Simulation summary

| Crystal | Symmetry | System | Method | Result | measured |
|---|---|---|---|---|---|
| Mg₂Cd₂HgSe₅ | P3m1 | - | GGA-PBE | a-axis lattice constant 4.350 Å; c lattice constant 35.23 Å; calculated density 4.999 g cm⁻³; nearest-neighbor distance averaged over all atoms 2.643 Å; minimum first-shell distance around Se 2.596 Å; largest Se–ligand distance in the first coordination shell 2.714 Å | - |
| RbNiCl₃ | P6₃/mmc | (0001) in-plane biaxial strain of -1% | GGA-PBEsol | a-axis lattice constant 6.807 Å; c lattice constant 5.831 Å; calculated density 3.556 g cm⁻³; nearest-neighbor distance averaged over all atoms 2.572 Å; minimum first-shell distance around Ni 2.364 Å; largest Ni–ligand distance in the first coordination shell 2.364 Å | unstrained RbNiCl3 (P63/mmc): a = 6.955, c = 5.906 Å (diffraction) |
| Pt₂Pd₂GeSi₃ | Pm | uniaxial strain ε = -0.75% along [010] | GGA-PBEsol | a-axis lattice constant 5.606 Å; unit-cell edge length b 3.544 Å; c lattice constant 6.049 Å; calculated density 10.50 g cm⁻³; nearest-neighbor distance averaged over all atoms 2.442 Å; minimum first-shell distance around Pt 2.406 Å | - |
| CoZnCr₄O₈ | F4̄3m | - | PBE+U | a-axis lattice constant 8.476 Å | - |